{"compound": "delta-titanium(III) nitride", "method": "RPBE", "V/N [Å³/atom]": 9.8, "measured": "volume 9.49 Å³/atom (diffraction)"}
{"compound": "tetragonal barium dicarbide", "method": "rSCAN", "V/N [Å³/atom]": 23.2}
{"compound": "C", "space_group": "Fd-3m", "method": "PBEsol", "isotropic Poisson ratio (VRH)": 0.077, "empirically estimated Vickers hardness [GPa]": 77.50, "polycrystalline longitudinal elastic wave velocity vl [km/s]": 17.85, "transverse wave speed cT in a polycrystalline solid [km/s]": 12.09, "Debye temperature derived from elastic moduli [K]": 2201, "measured": "Poisson's ratio 0.0691 (single crystal), Vickers hardness 96 GPa (diamond), longitudinal speed of sound 18000 m/s, or 18 km/s (diamond, average value), transverse speed of sound 12.8 km/s (diamond), Debye temperature 2240 K (diamond, 0 K)"}
{"compound": "Ni2Cu9In9", "space_group": "P2/m", "method": "PBE", "magnetic moment per atom [Bohr magnetons per atom]": 0.00}
{"compound": "ordered K₁.₅Rb₁.₅Bi", "space_group": "P-6m2", "method": "PBEsol", "calculated band gap Eg [eV]": 0.00}
{"compound": "CoMnNi₂", "space_group": "Pmmm", "system": "(001) biaxial strain, ε = -1.6%", "method": "PW91", "remark": "not the ground state", "magnetic moment per atom [Bohr magnetons per atom]": 1.32}
{"compound": "zinc silicon nitride", "space_group": "P-6m2", "method": "LDA", "average DOS within approximately ±0.2 eV of the Fermi level [states/eV per atom]": 0.272, "⟨vF⟩ [10⁵ m/s]": 5.168}
{"compound": "rock-salt muriate of potash", "space_group": "Fm-3m", "method": "PBE+D3(BJ)", "isotropic Poisson ratio (VRH)": 0.281, "polycrystalline longitudinal elastic wave velocity vl [km/s]": 4.229, "transverse wave speed cT in a polycrystalline solid [km/s]": 2.334, "Debye temperature derived from elastic moduli [K]": 247.9, "measured": "Poisson's ratio 0.277 (isotropic average of measured elastic constants), longitudinal speed of sound 3.88 km/s (sylvite), transverse speed of sound 2.18 km/s (sylvite, isotropic polycrystalline average), Debye temperature 230 K (low-temperature value)"}
{"compound": "TiSSe", "system": "sheet, -2.4% uniaxial strain in its plane, at right angles to a shortest lattice vector", "method": "revPBE", "average DOS within approximately ±0.2 eV of the Fermi level [states/eV per atom]": 0.175, "energy relative to the unstrained structure [meV atom⁻¹]": 4.383, "uniaxial membrane stress (negative in compression) [N/m]": -1.655}
{"compound": "ordered Ba₀.₅Sr₀.₅ZrO₃", "space_group": "Fm-3m", "method": "PBE", "calculated band gap Eg [eV]": 3.25}
{"compound": "2H-elemental silicon", "method": "r²SCANh", "calculated band gap Eg [eV]": 1.03, "measured": "band gap 1.2 eV (4-layer polytype, optical transmission)"}
{"compound": "δ-TaN", "space_group": "Fm-3m", "method": "SCAN", "average DOS within approximately ±0.2 eV of the Fermi level [states/eV per atom]": 0.397}
{"compound": "BaCuO₄Sn", "space_group": "I4mm", "system": "at 5 GPa", "method": "PET-OMAD-S (machine-learned potential)", "V/N [Å³/atom]": 13.0}
{"compound": "O₄TiV", "space_group": "I-4m2", "system": "(110) biaxial strain, ε = +2.4%", "method": "PBE", "magnetic moment per atom [Bohr magnetons per atom]": 0.17}
{"compound": "CdPbS₂", "space_group": "P3m1", "method": "PET-OMat-S (machine-learned potential)", "V/N [Å³/atom]": 30.8}
{"compound": "GeIn₂O₇Si", "space_group": "Cm", "method": "SCAN", "calculated direct gap Eg,dir [eV]": 3.089}
{"compound": "ordered Sn₀.₃Ge₀.₄Si₀.₃", "space_group": "R3m", "method": "GFN1-xTB (tight binding)", "remark": "without LO-TO splitting", "highest optical phonon frequency at Γ [cm^-1]": 396}
{"compound": "Sr2TiNbO6", "space_group": "P4/mmm", "method": "r2SCAN", "ΔHf [eV atom⁻¹]": -3.34}
{"compound": "AlAs₆Ga₅", "space_group": "C222", "system": "(001) biaxial strain, ε = -2%", "method": "GFN1-xTB (tight binding)", "energy relative to the unstrained structure [meV atom⁻¹]": 5.027, "mean in-plane stress σ∥ (positive = tensile) [GPa]": -1.793}
{"compound": "LaYAl2O6", "space_group": "I-42m", "system": "-2.4% uniaxial strain along [100]", "method": "PBE", "calculated direct gap Eg,dir [eV]": 3.500}
{"compound": "MnFe", "space_group": "Pm-3m", "method": "BLYP", "average DOS within approximately ±0.2 eV of the Fermi level [states/eV per atom]": 1.148, "⟨vF⟩ [10⁵ m/s]": 3.238, "spin polarisation of the electronic states near the Fermi level [%]": 47.68, "highest spin magnetic moment among all atomic sites [Bohr magnetons]": 1.867}
{"compound": "Hg₃STe₂", "space_group": "P3m1", "system": "+0.75% strain applied along the [0001] axis", "method": "HSE06", "calculated band gap Eg [eV]": 0.00}
{"compound": "ordered Nb₀.₅Ta₀.₅Al₃", "space_group": "C2/m", "system": "(001) biaxial strain, ε = -1%", "method": "PBE", "average DOS within approximately ±0.2 eV of the Fermi level [states/eV per atom]": 0.139, "energy relative to the unstrained structure [meV atom⁻¹]": 2.926, "mean in-plane stress σ∥ (positive = tensile) [GPa]": -2.889}
{"compound": "Al₅B₂P₇", "space_group": "Imm2", "system": "(001) biaxial strain, ε = +3%", "method": "PBEsol", "direction-averaged hole mass mh (harmonic mean) [mₑ]": 0.311, "energy relative to the unstrained structure [meV atom⁻¹]": 15.32, "mean in-plane stress σ∥ (positive = tensile) [GPa]": 4.509}